compound; case; experiment; theory; calculated smallest direct gap [eV]
(10-10)-oriented hexagonal LiI surface; 15.8 Å slab; LiI (P63mc): optical gap 6.12 eV (film, exciton spectrum); HSE06; 5.348